wolframite-type indium vanadate (P2/c, No. 13), ε_biax = +1.5% in the (001) plane by r2SCAN -> longest In bond length in the first coordination shell 2.347 Å, strain component in the direction normal to (001) -1.245 %
zincblende gallium nitride (F-43m, No. 216) by PET-OMat-S (machine-learned potential) -> volume per atom 11.8 A^3/atom; vs observed: GaN (P63mc): volume 11.52 Å³/atom (diffraction)